First-principles data

* O2Si [P212121, No. 19]: HSE06 lattice constant a 7.076 angstrom, unit cell dimension b 7.161 angstrom, unit-cell edge length c 7.162 angstrom, ρ_calc 2.200 g/cm3, mean nearest-neighbour (NN) spacing 1.609 angstrom, average distance d_avg from Si to the 4 nearest atoms 1.609 angstrom [observed: a = 7.09, b = 7.22, c = 7.3 Å (diffraction, on the paper's own axes), density = 2.239 g/cm³ (β-tridymite, 428 K)]
* CuFe2Ni3 [P4/mmm, No. 123]: r2SCAN lattice constant a 2.515 angstrom, unit-cell edge length c 10.52 angstrom, ρ_calc 8.769 g/cm3, mean nearest-neighbour (NN) spacing 2.493 angstrom, minimum atomic pair distance r_min 2.489 angstrom
* NiRuSi [P3m1, No. 156], substitutional Pt on the Ru site (Pt_Ru) (next to 5 Ni, 3 Ru and 6 Si), doped with 25% platinum: r2SCAN lattice constant a 4.025 angstrom, unit-cell edge length c 5.161 angstrom, average nearest-neighbor distance at the 14-coordinate dopant site 2.696 angstrom, change in average atomic volume 2.334 %
* AgAl3Cu [I4mm, No. 107]: r2SCAN lattice constant a 2.794 angstrom, unit-cell edge length c 19.34 angstrom, ρ_calc 5.550 g/cm3, mean nearest-neighbour (NN) spacing 2.675 angstrom, minimum atomic pair distance r_min 2.586 angstrom
* Cd2SeTe [I-42d, No. 122], substitutional S on the Te site (S_Te), substituted fraction x = 1/8: r2SCAN lattice constant a 6.311 angstrom, unit-cell edge length c 12.57 angstrom, average nearest-neighbor distance at the 4-coordinate dopant site 2.596 angstrom, change in average atomic volume -2.013 %
* CrFe3Nb2 [R-3m, No. 166]: PBEsol lattice constant a 4.817 angstrom, unit-cell edge length c 11.23 angstrom, ρ_calc 8.942 g/cm3, mean nearest-neighbour (NN) spacing 2.460 angstrom, average distance d_avg from Fe to the 12 nearest atoms 2.575 angstrom
* Pb2SeTe [Pmmn]: r2SCAN lattice constant a 4.419 angstrom, unit cell dimension b 7.714 angstrom, unit-cell edge length c 7.651 angstrom
* L12 Pd3Sn [Pm-3m]: r2SCAN lattice constant a 4.001 angstrom [observed: a = 3.975 Å]
* O9ReW2 [Cmmm, No. 65]: r2SCAN lattice constant a 7.407 angstrom, unit cell dimension b 12.75 angstrom, unit-cell edge length c 3.792 angstrom
* RbKAuP [Amm2], Ge substituting for P (6-fold site), 1 in 8: r2SCAN lattice constant a 6.387 angstrom, unit cell dimension b 10.06 angstrom, unit-cell edge length c 7.518 angstrom, average nearest-neighbor distance at the 2-coordinate dopant site 2.485 angstrom, change in average atomic volume 1.395 %
* Au2CaSi2, thin film exposing the (100) face, slab thickness of about 11 Å: PBEsol lattice constant a 4.306 angstrom, unit cell dimension b 9.985 angstrom, mean nearest-neighbour (NN) spacing 2.566 angstrom, thickness t measured between outermost atomic centres 8.902 angstrom
* C7Si4Ti3 [R3m, No. 160], substitutional Ge on the C site (Ge_C) (site 3 of 7), doped with 3.57% germanium: r2SCAN lattice constant a 3.191 angstrom, unit-cell edge length c 56.15 angstrom, average nearest-neighbor distance at the 4-coordinate dopant site 2.293 angstrom, change in average atomic volume 2.590 %
* In2Mg3Sn3 [P-1, No. 2], substitutional Ga on the In site (Ga_In), substituted fraction x = 1/8: PBEsol lattice constant a 4.240 angstrom, unit cell dimension b 4.579 angstrom, unit-cell edge length c 10.17 angstrom, average nearest-neighbor distance at the 12-coordinate dopant site 3.196 angstrom, change in average atomic volume -0.991 %
* Sc2AuGa3 [P3m1]: r2SCAN lattice constant a 4.324 angstrom, unit-cell edge length c 6.775 angstrom, ρ_calc 7.508 g/cm3, mean nearest-neighbour (NN) spacing 2.661 angstrom, minimum atomic pair distance r_min 2.564 angstrom
* Rh4Pd, (001) film, about 14 Å thick ({110} on the underlying cubic axes): PBEsol lattice constant a 2.687 angstrom, unit cell dimension b 3.791 angstrom, mean nearest-neighbour (NN) spacing 2.603 angstrom, thickness t measured between outermost atomic centres 11.86 angstrom
* CaMg8Y3 [P3m1, No. 156]: r2SCAN lattice constant a 6.089 angstrom, unit-cell edge length c 9.924 angstrom